[MACE-MPA-0 (machine-learned potential)] Ga2AlN2P (space group P3m1): Hill-averaged shear modulus GH = 55.23 GPa, polycrystalline Young's modulus (Hill) = 142.1 GPa, C11 = 181.8 GPa, C12 = 64.30 GPa, C13 = 68.12 GPa, C33 = 240.0 GPa
[HSE06] wurtzite ZnTe: computed direct band gap = 2.190 eV; vs measured: ZnTe (P63mc): band gap = 2.3 eV (nanostructure, micro-photoluminescence of single nanowires at room temperature)
[PBEsol] K₂CdSnS₄ (space group C2, monoclinic), uniaxial ε_[010] = +1.6%, ε⊥ = 0: strain energy per atom = 0.429 meV per atom, uniaxial tensile stress (negative in compression) = 0.305 GPa
[r2SCAN+D3(BJ)] Bi₂OS₂ (space group Ibam, orthorhombic), sheared by +4.5% between the [100] and [001] axes: lowest zone-centre optic mode frequency (negative when imaginary) = 15.10 cm^-1, mean clamped-ion dielectric constant = 11.63, mean long-wavelength refractive index = 3.410
[PBEsol] IrRu₂ (space group Immm, orthorhombic): volume = 13.6 Å³ per atom
[AM05] SrNb2Au2 (space group I4/mmm): electronic DOS in a window of about ±0.2 eV centered on the Fermi energy = 1.001 states/eV per atom
[MACE-MPA-0 (machine-learned potential)] K2SrCd2S4 (space group C2/m), on the lattice of K2SrZn2S4: lowest zone-centre optic mode frequency (negative when imaginary) = 47.84 cm^-1
[r2SCAN] GaSnSb (space group P-3m1), -1.5% uniaxial strain along [1-100]: electronic DOS in a window of about ±0.2 eV centered on the Fermi energy = 0.018 states/eV per atom, strain energy per atom = 1.564 meV per atom, uniaxial tensile stress (negative in compression) = -1.065 GPa
[LDA] monoclinic InSe, sheared by +2.25% between the [010] and [100] axes: computed direct band gap = 1.072 eV; vs measured: unstrained InSe (hexagonal layered): smallest direct gap = 1.4 eV
[r2SCAN] LaIn₂HgSi (space group I4mm, tetragonal): lowest zone-centre optic mode frequency (negative when imaginary) = 37.93 cm^-1
[HSE03] LaZnGa₂ (space group R-3m, rhombohedral): volume = 22.0 Å³ per atom
[LDA] ScIrGa₂ (space group Cmcm, orthorhombic), 3 GPa: electronic DOS in a window of about ±0.2 eV centered on the Fermi energy = 0.602 states/eV per atom